Calculated properties

H8N2IBr (space group P4mm) | LDA | volume 11.3 Å³/atom
Ca2BiBr (space group R-3m), +1% uniaxial strain along [0001] | LDA | volume 30.7 Å³/atom
Cd4BrCl7 (space group Pm) | PET-OMAD-S+D3(BJ) (machine-learned potential) | volume 23.8 Å³/atom
Sn₄SiGe₃ (space group Cm, No. 8) | HSE06 | volume 28.3 Å³/atom
wurtzite boron phosphide, -2% (0001) biaxial strain | r2SCAN | volume 11.2 Å³/atom; vs measured: unstrained BP (F-43m): volume 11.77 Å³/atom (diffraction)
LiZnSH (space group R3̄m, No. 166) | r2SCAN+D3(BJ)-ATM+SOC | volume 14.2 Å³/atom
In3AsS3 (space group Cm), +1.5% uniaxial strain along [001] | HSE06 | volume 28.7 Å³/atom
In₃AlN₂Sb₂ (space group Pmm2, No. 25) | PBEsol | volume 22.0 Å³/atom
Sc3HfZr2P6 (space group C2/m) | PET-OMAD-S (machine-learned potential) | volume 17.8 Å³/atom
Ta₃Co₂Rh₃ (space group Cmmm, No. 65) | r2SCAN+rVV10 | volume 14.2 Å³/atom
TiZrNi (space group I4mm, No. 107) | SevenNet-0 (machine-learned potential) | volume 16.8 Å³/atom
FePt₂Mn (space group C2/m, No. 12) | r2SCAN | volume 14.5 Å³/atom
double perovskite MgLa₂GeO₆ | PBE0 | volume 11.7 Å³/atom
K₂Na₂Cd₄BiAs₃ (space group I4mm, No. 107) | PET-OMat-S (machine-learned potential) | volume 28.6 Å³/atom
L12 Pt₃In (space group Pm3̄m, No. 221) | SCAN+rVV10 | volume 15.6 Å³/atom; vs measured: volume 15.86 Å³/atom (diffraction)
SrTiPt2Ga (space group I-4m2), -1.5% biaxial strain in the (001) plane | LAK | volume 20.5 Å³/atom
SnCdZn₆Se₈ (space group P4̄2m, No. 111) | r2SCAN | volume 25.2 Å³/atom
Sr₈RuIr₃ (space group Pm3̄m, No. 221), uniaxially strained by +1% along [111] | SevenNet-0 (machine-learned potential) | volume 32.8 Å³/atom
Ti₂Pt₃ (space group C2/m, No. 12) | SOGGA | volume 14.9 Å³/atom
TaNb₃Ru₄ (space group Imm2, No. 44) | PBEsol | volume 15.5 Å³/atom
SrNiZnGe₂ (space group I4mm, No. 107) | r2SCAN | volume 19.0 Å³/atom
GaAlInBP₄ (space group Pm, No. 6) | PBEsol | volume 18.8 Å³/atom
Ge₅S₃Se₂ (space group Immm, No. 71) | PBEsol | volume 20.0 Å³/atom
Nb₃AlC₂ (space group P6₃/mmc, No. 194) | LDA | volume 13.2 Å³/atom